| crystal | symmetry | case | observed | method | remark | result |
|---|---|---|---|---|---|---|
| MnCo₅P | P4/mmm | - | - | DFT (PBEsol) | - | heat of formation -0.20 eV/atom |
| Hf₃STe₅ | P3m1 | - | - | BEEF-vdW | - | heat of formation -0.93 eV/atom |
| Cs₂Ag₂Si₃C | Pmm2 | - | - | r2SCAN meta-GGA | - | volume 44.6 Å3/atom |
| HfTaInAl | P4mm | - | - | DFT-LDA | - | average DOS within approximately ±0.2 eV of the Fermi level 0.499 states/eV per atom |
| Sc₂C | P-3m1 | (0001)-plane biaxial strain: +1% | - | r2SCAN meta-GGA | - | lattice constant a 3.356 angstrom; unit-cell edge length c 5.650 angstrom; calculated density 3.071 g/cm^3; mean nearest-neighbour distance 2.291 angstrom; shortest C nearest-neighbour distance 2.291 angstrom; longest C–neighbour distance in the first coordination sphere 2.291 angstrom |
| V₃Mo | Cmcm | - | - | HSE06 hybrid DFT | - | calculated band-gap energy 0.00 eV |
| ordered Hf₀.₅Zr₀.₅S₁.₅Te₀.₅ | Cm | (100)-plane biaxial strain: -1.5% | - | DFT-LDA | - | average DOS within approximately ±0.2 eV of the Fermi level 0.145 states/eV per atom |
| TaV₃In₂C₂ | P3m1 | - | - | r2SCAN meta-GGA | - | electron-phonon resistivity at 300 K 39.3 μΩ-cm |
| Hg₂Mg₄S₃Se₃ | P3m1 | - | - | SOGGA | - | bulk modulus B 54 GPa |
| BeAg₂TiS₄ | I-42m | -1% uniaxial strain parallel to [100] | - | DFT-LDA | - | calculated band-gap energy 0.84 eV |
| WAg2 | Immm | - | - | PET-OMat-S (machine-learned potential) | - | volume 16.8 Å3/atom |
| LaPtSi₃ | I4mm | - | - | rev-vdW-DF2 | - | average DOS within approximately ±0.2 eV of the Fermi level 0.294 states/eV per atom |
| cubic CaSiO₃ perovskite | Pm-3m | - | CaSiO3 (P-1): volume 12.56 Å³/atom (diffraction) | HSE06 hybrid DFT | - | volume 9.1 Å3/atom |
| BaSr4Te5 | C2/m | - | - | r2SCAN meta-GGA | - | bulk modulus B 34 GPa |
| ordered Zr₀.₇₅Ti₀.₂₅S₂ | R-3m | - | - | r2SCAN+D3(BJ) | - | volume 22.4 Å3/atom |
| PbMgSnS3 | P3m1 | - | - | MACE-MPA-0 (machine-learned potential) | - | bulk modulus B 56 GPa |
| VIrPd | P6₃/mmc | - | - | DFT (PBEsol) | - | bulk modulus B 272 GPa |
| MgPb₅SSe₅ | P2/m | ε_biax = +4.5% in the (001) plane, all other strains zero | - | HSE06 hybrid DFT | - | mean nearest-neighbour distance 2.933 angstrom; shortest S nearest-neighbour distance 2.869 angstrom; longest S–neighbour distance in the first coordination sphere 3.164 angstrom |
| MgAl4 | I4/m | - | - | BLYP | - | average DOS within approximately ±0.2 eV of the Fermi level 0.454 states/eV per atom |
| Ta2VMoGa2 | P-4m2 | - | - | PBEsol+DMFT | - | largest local d moment surviving at long times in the paramagnet 0.112 Bohr magnetons; largest unscreened (instantaneous) d-shell local moment 1.799 Bohr magnetons; quasiparticle mass enhancement 1/Z 1.083 |
| Hf₂Ti₂CN₃ | P3m1 | - | - | r2SCAN meta-GGA | - | volume 10.8 Å3/atom |
| Pd₂Pt₃Ag₄ | Fmm2 | - | - | optB88-vdW | doubtful: it includes the strain energy of another functional's geometry | mixing enthalpy with respect to I4/mmm Pd₅Ag₄ and I4/mmm Pt₅Ag₄ 2.594 meV per atom |
| ordered Mg₀.₂Cd₀.₂Hg₀.₆Se | R3m | - | - | DFT (PBEsol) | - | Hill-averaged shear modulus GH 14.34 GPa; modulus of elasticity (Hill average) 39.30 GPa; C11 75.86 GPa; C12 41.79 GPa; C13 35.41 GPa; C33 76.23 GPa |
| ZrGeO₄ | Cmmm | - | - | WC | - | calculated band-gap energy 1.38 eV |
| Pt₇Ni | Fm-3m | - | - | r2SCAN meta-GGA | - | lattice constant a 7.805 angstrom; calculated density 19.90 g/cm^3; mean nearest-neighbour distance 2.759 angstrom |
| CaTi2O5 | C2 | - | - | HSE06 hybrid DFT | - | lowest zone-centre optic mode frequency (negative when imaginary) -84.88 cm⁻¹ |
| SrZn₂P₂ | I4/mmm | - | - | MACE-MPA-0 (machine-learned potential) | - | Hill-averaged shear modulus GH 10.82 GPa; modulus of elasticity (Hill average) 30.29 GPa; C11 116.2 GPa; C12 18.48 GPa; C13 27.36 GPa; C33 80.51 GPa |
| LiCd2AlSe4 | I-42m | - | - | r2SCAN+D3(BJ) | - | volume 25.5 Å3/atom |
| InScAlN3 | C2/m | - | - | MACE-MPA-0 (machine-learned potential) | - | Hill-averaged shear modulus GH 118.8 GPa; modulus of elasticity (Hill average) 296.9 GPa; frequency of the highest optical mode at Γ in the computed cell 612.4 cm⁻¹; Poisson's ratio (Hill) 0.249; aggregate compressional wave velocity VP 7.864 km/s; polycrystalline shear wave velocity 4.545 km/s |
| KRbNaInF₆ | F-43m | - | - | DFT (PBEsol) | - | Hill-averaged shear modulus GH 22.71 GPa; modulus of elasticity (Hill average) 57.68 GPa; frequency of the highest optical mode at Γ in the computed cell 510.7 cm⁻¹; Poisson's ratio (Hill) 0.270; aggregate compressional wave velocity VP 4.304 km/s; polycrystalline shear wave velocity 2.417 km/s |
| Y₂PtGa | Amm2 | - | - | MS-PBEl | - | average DOS within approximately ±0.4 eV of the Fermi level 0.755 states/eV per atom |
| CuAgCd₂Ga₂Se₆ | P1 | - | - | PET-MAD-S 1.6 (machine-learned potential) | - | Hill-averaged shear modulus GH 18.19 GPa; modulus of elasticity (Hill average) 49.08 GPa; frequency of the highest optical mode at Γ in the computed cell 258.4 cm⁻¹; mixing enthalpy with respect to Cm AgCdGaSe₃ and Cm CuCdGaSe₃ 4.532 meV per atom; Poisson's ratio (Hill) 0.349; aggregate compressional wave velocity VP 3.755 km/s |